Computed values

Formula  Space group  System  Theory  Pourbaix decomposition energy at pH 14 and 0 V [eV/atom]  Proportion of atoms other than O and H forming aqueous or gaseous species at 0 V and pH 14 [%]  Volume ratio of oxygen-containing solid products to the parent phase at pH 14 and 0 V
Ta₅Zn₁₈  No. 123  pH: 14  a Pourbaix diagram (r2SCAN, with tabulated energies of ions and oxides)  1.63  100  0.0